First-principles data

SrMnSi3O9 [P-6c2, No. 188]; PBE+U; highest spin moment of any atom 3.050 μ_B
MoWCO [P3m1]; DFT (r2SCAN) (remark: doubtful: it includes the strain energy of another functional's geometry); formation energy -0.3 eV per atom
t-tellurium, +0.8% uniaxial strain parallel to [11-20]; PBEsol+D3 (remark: without LO-TO splitting); highest Γ-point phonon frequency 131 cm^-1; vs experiment: unstrained Te (P3221): highest zone-centre phonon = 142 cm⁻¹ (Raman)
Sc4In3N7 [R-3m, No. 166]; PET-OMAD-S (machine-learned potential); mean atomic volume 12 Å³ per atom
In4AlGa3P6As2 [Pm, No. 6], biaxially strained by -1.6% in the (001) plane; DFT (PBE); elastic strain energy 5.607 meV per atom; mean in-plane stress σ_∥ (positive = tensile) -2.313 GPa
In3GaO6 [R32, No. 155], ordering with R32 symmetry, 50% of pairs unlike; SevenNet-l3i5 (machine-learned potential); formation energy -1.6 eV per atom
LaRh5 [P6/mmm, No. 191]; PET-OMat-S (machine-learned potential); lowest ω_opt(Γ) (< 0 if imaginary) 35.91 cm^-1
In2NSb [P3m1]; PW91; mean atomic volume 25 Å³ per atom
Na2MnCl4 [Pbam, No. 55], alternating spin-up and spin-down (010) planes; DFT (PBE); highest spin moment of any atom 4.357 μ_B; energy relative to the FM-initialized state -1.31 meV per Mn atom
MnFeTe2, sheet, +2% uniaxial strain in its plane, at right angles to a shortest lattice vector, other dimensions held; DFT (PBEsol); mean nearest-neighbour distance 2.549 angstrom; geometric thickness (center to center of the outermost atoms) 3.593 angstrom; min. Fe–1NN distance 2.549 angstrom; longest Fe–X distance (X = first-shell neighbor) 2.565 angstrom
HfVN2 [P4/mmm, No. 123]; WC (remark: doubtful); spin polarization ratio near the Fermi energy 36.57 %; highest spin moment of any atom 0.790 μ_B
Pt3S2Se4 [C2/m, No. 12]; PET-MAD-S 1.6+D3(BJ) (machine-learned potential) (remark: doubtful: it relaxed to a cell whose proportions differ from the given one's by over 8%); lowest ω_opt(Γ) (< 0 if imaginary) 89.97 cm^-1
RbLiNb2O6 [R32, No. 155], at the lattice parameters of KLiNb2O6; HSE06@PBE; calculated E_g 3.6 eV
CrMoRu6 [Pmm2, No. 25]; DFT (PBE); mean atomic volume 14 Å³ per atom
Rb4AgFeF8 [C2/m]; DFT (PBEsol) (remark: not the ground state); mean atomic volume 18 Å³ per atom
WTiCN [R3m]; DFT (PBE); density of states within about 0.2 eV of the Fermi energy 0.335 states/eV per atom; mean Fermi speed 6.364 10⁵ m/s
ScIn2N3 [Cmc21, No. 36], -0.5% uniaxial strain parallel to [001]; DFT (PBE); elastic strain energy 0.183 meV per atom; applied uniaxial stress (σ > 0 for tension) -0.587 GPa
ZrWC2 [P-6m2, No. 187], biaxially strained by -2% in the (0001) plane; DFT (PBEsol) (remark: without LO-TO splitting); highest Γ-point phonon frequency 718 cm^-1
Ti4VN5 [R-3m, No. 166], biaxially strained by +1.5% in the (11-20) plane; DFT (PBEsol); mean atomic volume 9 Å³ per atom
EuNaInHg [P4/nmm, No. 129]; DFT (PBE) (remark: doubtful); density of states within about 0.2 eV of the Fermi energy 1.052 states/eV per atom; spin polarization ratio near the Fermi energy 43.46 %
Y3LuO6 [R3, No. 146]; DFT (LDA); effective mass of electrons 0.46 m_0
Fe6Co5Ni [Pmmm, No. 47], +0.8% uniaxial strain parallel to [010]; DFT (PBE); net magnetization 2.2 Bohr magnetons per atom
Ga3AlAs4 [R3m, No. 160], +1.5% uniaxial strain parallel to [1-100]; DFT (PBEsol); effective mass of electrons 0.04 m_0
Li2TaNbS6 [R3, No. 146], biaxially strained by +1% in the (0001) plane; DFT (PBE); mean atomic volume 20 Å³ per atom
TiW4Ru5 [P4/mmm, No. 123], biaxially strained by +1.6% in the (001) plane; PET-MAD-S 1.6 (machine-learned potential); elastic strain energy 10.36 meV per atom; mean in-plane stress σ_∥ (positive = tensile) 7.040 GPa
YHfC4 [Pmmm, No. 47], biaxially strained by -1% in the (001) plane; DFT (PBEsol); longest Y–X distance (X = first-shell neighbor) 2.910 angstrom; perpendicular strain ε_⊥ along the (001) normal 0.298 %
TaWS2Se2 [P3m1, No. 156], biaxially strained by +1.5% in the (0001) plane; PBE+D3(BJ); density of states within about 0.2 eV of the Fermi energy 0.432 states/eV per atom; elastic strain energy 6.272 meV per atom; mean in-plane stress σ_∥ (positive = tensile) 3.554 GPa
Hf3Zr4C2N5 [I4mm, No. 107]; PET-MAD-S 1.6 (machine-learned potential); formation energy -1.7 eV per atom
SnSSe [Imma, No. 74]; RPBE (remark: doubtful: it includes the strain energy of another functional's geometry); formation energy -0.3 eV per atom
LaMnZn2 [P4/mmm, No. 123], alternating spin-up and spin-down (110) planes; DFT (PBEsol); mean atomic volume 18 Å³ per atom
Zn2SSe [P-4m2, No. 115], pressure: 3 GPa; DFT (PBE); mean atomic volume 21 Å³ per atom
MgZnGe2O6 [R3, No. 146]; GW (G0W0@PBE); calculated E_g 5.1 eV